When BaCaNi in P21/m (+1% uniaxial strain along [100]) is calculated with DFT-r2SCAN, the wavenumber of the lowest-lying optical phonon at the Brillouin zone centre (negative if imaginary) is 45.39 cm⁻¹.
We ran TASK on InGa₅AlAs₇ in No. 160 and found that its CBM effective mass is 0.08 mₑ.
We ran optB88-vdW on Li₂ZnGeS₂Se₂ in No. 5 and found that its volume per atom is 21.8 Å³/atom.
When AcLaTl₂Se₂S₂ in No. 10 (sheared by +1.5% between the [010] and [100] axes) is calculated with r2SCAN-L, the E_strain is 0.512 meV/atom and the shear component of the stress tensor is 0.369 GPa.
We ran DFT-HSE06 on GaB₂P₂Sb in No. 156 and found that its computed direct band gap is 1.173 eV and its harmonic average of the effective mass of holes over crystal directions is 0.238 mₑ.
We ran DFT (LDA) on Ga3AlAsSb3 in Pmm2 (+2.4% biaxial strain in the (100) plane) and found that its E_strain is 10.19 meV/atom and its average in-plane stress (tensile positive) is 2.525 GPa.
We ran rev-vdW-DF2 on GeS2 in I-42d (+2.4% biaxial strain in the (110) plane, other dimensions held) (remark: doubtful: it relaxed to a cell whose proportions differ from the given one's by over 8%; without LO-TO splitting) and found that its highest optical phonon frequency at Γ is 369 cm⁻¹.
We ran DFT-HSE06 on BaSrMgAs2 in Cmc21 (at 1 GPa) and found that its computed direct band gap is 1.700 eV.
We ran r2SCAN+D3(BJ) on MoIr₂CuAl₄ in No. 99 and found that its magnetic moment per atom is 0.11 Bohr magnetons per atom.
When Ba₃Mg₃Sb₂AsH₃ in No. 146 is calculated with r2SCAN+D3(BJ) (remark: doubtful: it includes the strain energy of another functional's geometry), the mixing enthalpy with respect to P3m1 BaMgAsH and P3m1 BaMgSbH is 2.275 meV/atom.
We ran DFT-r2SCAN on TaN in P-62m (at 4 GPa) and found that its relative volume change is -1.189 %.
When B₄P₃Sb in No. 38 is calculated with PET-MAD-S 1.6+D3(BJ) (machine-learned potential), the enthalpy of formation is -0.19 eV atom⁻¹.
When Mo₄CoSi in No. 97 is calculated with DFT-r2SCAN, the enthalpy of formation is -0.13 eV atom⁻¹.
We ran DFT-PBEsol on Ba6MgZnO8 in R32 and found that its static relative permittivity is 30.7.
When Li₂SrSe₂ in No. 164 is calculated with WC (remark: doubtful), the CBM effective mass is 0.63 mₑ.
We ran DFT-PBEsol on TaZrCrMo3 in R3m and found that its volume per atom is 16.4 Å³/atom.
We ran DFT-PBEsol on HfMo₂C₂N in No. 156 and found that its wavenumber of the lowest-lying optical phonon at the Brillouin zone centre (negative if imaginary) is 81.52 cm⁻¹.
When PdNiBr6 in R-3 is calculated with DFT-PBEsol (remark: not the ground state; doubtful), the wavenumber of the lowest-lying optical phonon at the Brillouin zone centre (negative if imaginary) is 40.38 cm⁻¹.
We ran DFT-PBEsol on Lu₄SnC₂As in No. 187 and found that its wavenumber of the lowest-lying optical phonon at the Brillouin zone centre (negative if imaginary) is 46.22 cm⁻¹.
When SrCuNiZn₂ in No. 63 (in the SrNiAuZn₂ lattice) is calculated with DFT-r2SCAN, the wavenumber of the lowest-lying optical phonon at the Brillouin zone centre (negative if imaginary) is 48.64 cm⁻¹.
When L12 TiPd₃ in No. 221 (under biaxial strain of +1.5% in the (111) plane) is calculated with SevenNet-l3i5 (machine-learned potential) (remark: without LO-TO splitting), the highest optical phonon frequency at Γ is 213 cm⁻¹.
We ran MACE-MPA-0 (machine-learned potential) on LiYTe2 in P-3m1 and found that its C44 is 7.62 GPa, its Poisson's ratio (Hill) is 0.267, its polycrystalline longitudinal sound velocity is 2.948 km s⁻¹, its polycrystalline transverse sound velocity is 1.662 km s⁻¹ and its Debye characteristic temperature from elastic data is 179.4 K.
We ran DFT-r2SCAN on Cu₂HgTiSSe₃ in No. 8 (sheared by +1.5% between the [001] and [010] axes) and found that its wavenumber of the lowest-lying optical phonon at the Brillouin zone centre (negative if imaginary) is 34.50 cm⁻¹.
When Mn₃Co in No. 194 is calculated with DFT-HSE06 (remark: doubtful: a missing or small moment may come from starting with too little spin, or none), the density of states within about 0.2 eV of the Fermi energy is 0.793 states/eV per atom.
We ran DFT-HSE06 on GaAl₂N₃ in No. 156 and found that its computed E_gap is 4.27 eV. When GaAl2N3 (alloy, P63mc) is measured, the band gap is 4.87 eV (film, optical transmittance and reflectance).
We ran DFT-r2SCAN on ScNaTe₂ in No. 113 and found that its computed direct band gap is 0.920 eV.
We ran DFT-PBEsol on MoRu2 in P-6m2 and found that its lattice parameter a is 2.722 Å, its lattice constant c is 13.06 Å, its density ρ is 11.81 g/cm^3 and its avg. NN distance rNN is 2.672 Å.
We ran PET-MAD-S 1.6 (machine-learned potential) on Rh₇Ga in No. 225 and found that its wavenumber of the lowest-lying optical phonon at the Brillouin zone centre (negative if imaginary) is 88.30 cm⁻¹.
We ran DFT (LDA) on Sc₂HfAu in No. 123 and found that its volume per atom is 19.6 Å³/atom.
We ran PET-OMat-S (machine-learned potential) on zinc molybdenum oxide in No. 88 (external pressure of 4 GPa) and found that its wavenumber of the lowest-lying optical phonon at the Brillouin zone centre (negative if imaginary) is -83.73 cm⁻¹.
We ran evGW@r2SCAN on beta-barium fluorozirconate and found that its computed direct band gap is 12.06 eV.
We ran DFT-PBEsol on Cd₂GeS₄ in No. 82 and found that its shear modulus (VRH average) is 18.79 GPa, its isotropic Young's modulus in the Voigt–Reuss–Hill (VRH) scheme is 47.85 GPa, its C11 is 57.55 GPa, its C12 is 37.42 GPa and its C13 is 23.78 GPa.